First-principles data

Task: estimate the DFT (PBEsol) result for ordered Cd₀.₂₅Zn₀.₇₅Se₀.₅Te₀.₅ (Pmm2).
Answer: bulk elastic modulus 54 GPa

Q: What does r2SCAN meta-GGA give for Ru₂Ni (C2/m)?
A: The ΔH_f is 0.18 eV/atom.

Q: What does DD-PBE0 give for ordered Cd₀.₇₅Hg₀.₂₅S (Amm2) (-0.75% isotropic strain within the (010) plane)?
A: The threshold energy for strong absorption (10 per micrometer) is 2.965 eV, the spectral reflectance at 589 nm is 20.23 %, the index of refraction at 589 nm is 2.575, the extinction coefficient at 589 nm is 0.362, the index of refraction at 193 nm is 2.250 and the extinction coefficient at 193 nm is 1.361.

Q: What does OFR2 give for Hg₂ZnS₂Se (I4mm)?
A: The density of states within about 0.2 eV of the Fermi energy is 0.341 states/eV per atom.

Q: What does SOGGA give for Cs4Na4Tl4BiSb3 (R3m)?
A: The computed min. direct gap is 0.724 eV.

Q: What does HSE06 hybrid DFT give for UPt₂ (Cmcm)?
A: The net spin moment is 0.72 Bohr magnetons per atom.

Task: estimate the SevenNet-0 (machine-learned potential) result for Ca₂ZnNSb (P2₁/m).
Answer: ΔH_f -0.80 eV/atom

Task: estimate the MN15 result for Sr2NiF6 (P-3m1).
Answer: computed electronic band gap 7.76 eV

Q: What does r²SCAN+D3(BJ)-ATM give for H₈NC₃Cl (P2₁/c)?
A: The hole conductivity effective mass (directional harmonic mean) is 3.012 m_0.

Q: What does PET-OMat-S (machine-learned potential) give for Ti₂FePd₉ (P4/mmm)?
A: The Voigt–Reuss–Hill shear modulus is 78.15 GPa, the E_Hill is 203.2 GPa, the C11 is 239.2 GPa, the C12 is 136.8 GPa, the C13 is 135.5 GPa and the C33 is 233.1 GPa.

Task: estimate the HSE06 hybrid DFT result for ε-Ti2N (P42/mnm) (-3% uniaxial strain along [001]).
Answer: volume per atom 11.9 Å^3/atom
Experiment gives unstrained Ti2N (P42/mnm) a volume of 12.37 Å³/atom (diffraction).

Task: estimate the HSEsol result for Nb₉AsO₂₅ (P4/n) (uniaxial strain ∥ [110]: +3%, transverse dimensions constant).
Answer: computed electronic band gap 3.59 eV

Task: estimate the DFT (PBEsol) result for VMnCoPt (Pmmm) (remark: doubtful).
Answer: elastic-constant Debye temperature T_D 510.3 K

Q: What does HSE06 hybrid DFT give for FeCo₉Pt₂ (P3m1) (remark: doubtful: the cell isn't fully relaxed)?
A: The net spin moment is 1.82 Bohr magnetons per atom.

Task: estimate the DFT (PBEsol) result for Ru₂Co₃Ga (Cmmm).
Answer: net spin moment 0.52 Bohr magnetons per atom

Q: What does GAM give for Sc5Pb4 (C2/m)?
A: The ΔH_f is -0.15 eV/atom.

Q: What does SOGGA11 give for Hg₃BeS₄ (Amm2)?
A: The hole conductivity effective mass (directional harmonic mean) is 0.344 m_0, the Voigt–Reuss–Hill shear modulus is 15.99 GPa, the E_Hill is 42.63 GPa, the Poisson's ratio (Voigt–Reuss–Hill average) is 0.333 and the longitudinal acoustic velocity (polycrystalline average) is 3.208 km s⁻¹.

Task: estimate the DFT-LDA result for FeSnPb (Ima2) (ISPIN = 1) (remark: doubtful: it includes the strain energy of another functional's geometry).
Answer: energy relative to the ferromagnetically initialized state 1.76 meV per Fe atom

Task: estimate the WC result for Sc₄C₃P (R3̄m).
Answer: density of states within about 0.2 eV of the Fermi energy 0.587 states/eV per atom

Q: What does PET-MAD-S 1.6 (machine-learned potential) give for ordered Ge₀.₅Sn₀.₅O₂ (C2) (pressurized to 5 GPa)?
A: The volume per atom is 13.8 Å^3/atom.

Q: What does DFT (PBEsol) give for HfFeCoSi (P4222)?
A: The mass density is 10.54 g/cm^3, the mean nearest-neighbor separation is 2.476 angstrom, the a-axis length is 5.926 angstrom, the c is 5.767 angstrom and the mean first-shell distance ⟨R⟩ for the Hf site is 2.697 angstrom.

Q: What does DFT (PBEsol) give for RaAs2O6 (P-31m) (+2.4% uniaxial strain along [1-100], other dimensions held)?
A: The average electron effective mass is 0.40 m_0.

Q: What does r2SCAN meta-GGA give for iron indium sulfide (I4̄) ((110) plane strained biaxially by -1.5%, remaining dimensions unchanged)?
A: The net spin moment is 0.57 Bohr magnetons per atom.

Q: What does HSEsol give for HfZr₂Pt₄Bi₄ (I4̄2m)?
A: The computed electronic band gap is 0.57 eV.